{"compound": "beta-GaS", "space_group": "P63/mmc", "system": "on the r2SCAN+rVV10 structure", "method": "G0W0 from HSE06", "calculated minimum direct band gap [eV]": 3.33, "expt.": "smallest direct gap 3.05 eV"}
{"compound": "bismuthinite (Bi2S3)", "method": "PBE0", "calculated minimum direct band gap [eV]": 2.74, "expt.": "Bi2S3 (Pnma): smallest direct gap 1.7 eV (electrodeposited film)"}
{"compound": "pyrite-type OsS2", "system": "r2SCAN-optimized structure", "method": "HSE06", "calculated minimum direct band gap [eV]": 1.15}
{"compound": "rhombohedral CsGeBr3", "space_group": "R3m", "system": "on the r2SCAN+rVV10 structure", "method": "HSE06 with spin-orbit coupling", "calculated minimum direct band gap [eV]": 1.47}
{"compound": "Ba2O18Te3V4", "space_group": "C2/c", "system": "r2SCAN-optimized structure", "method": "HISS", "calculated minimum direct band gap [eV]": 4.79}
{"compound": "γ-Ge3N4", "system": "r2SCAN-optimized structure", "method": "CAM-B3LYP", "calculated minimum direct band gap [eV]": 6.49}
{"compound": "BiCsGeS4", "space_group": "P21/c", "system": "after r2SCAN+rVV10 structural relaxation", "method": "G0W0 from r2SCAN", "calculated minimum direct band gap [eV]": 3.19}
{"compound": "Cl2NbS2", "space_group": "C2/m", "system": "after r2SCAN+rVV10 structural relaxation", "method": "DD-RSH-CAM with spin-orbit coupling", "calculated minimum direct band gap [eV]": 3.05}
{"compound": "thio-LISICON GeLi4S4", "system": "r2SCAN-optimized structure", "method": "G0W0 from PBE", "calculated minimum direct band gap [eV]": 4.36, "expt.": "band gap 4.13 eV (orthorhombic)"}
{"compound": "As2BaMn2", "space_group": "I4/mmm", "system": "r2SCAN-optimized structure", "method": "LAK", "calculated minimum direct band gap [eV]": 0.88}
{"compound": "orthorhombic GeN2Zn", "space_group": "Pna21", "method": "HSE06+D3", "calculated minimum direct band gap [eV]": 3.44, "expt.": "band gap 3.3 eV (orthorhombic)"}
{"compound": "zinc-blende InSb", "space_group": "F-43m", "system": "after r2SCAN+rVV10 structural relaxation", "method": "QSGW", "calculated minimum direct band gap [eV]": 0.37, "expt.": "band gap 0.18 eV (zincblende, 298 K)"}
{"compound": "Na3AlF6", "space_group": "P21/c", "method": "rev-vdW-DF2", "calculated minimum direct band gap [eV]": 6.91}
{"compound": "P2S6Zn2", "space_group": "C2/m", "method": "HSE06", "calculated minimum direct band gap [eV]": 3.66}
{"compound": "S3SnTl2", "space_group": "C2/m", "method": "r2SCANh", "calculated minimum direct band gap [eV]": 1.73, "expt.": "band gap 1.44 eV (monoclinic)"}
{"compound": "Cd3Cs2Te4", "space_group": "Ibam", "method": "HSEsol", "calculated minimum direct band gap [eV]": 2.40, "expt.": "band gap 2.45 eV (direct)"}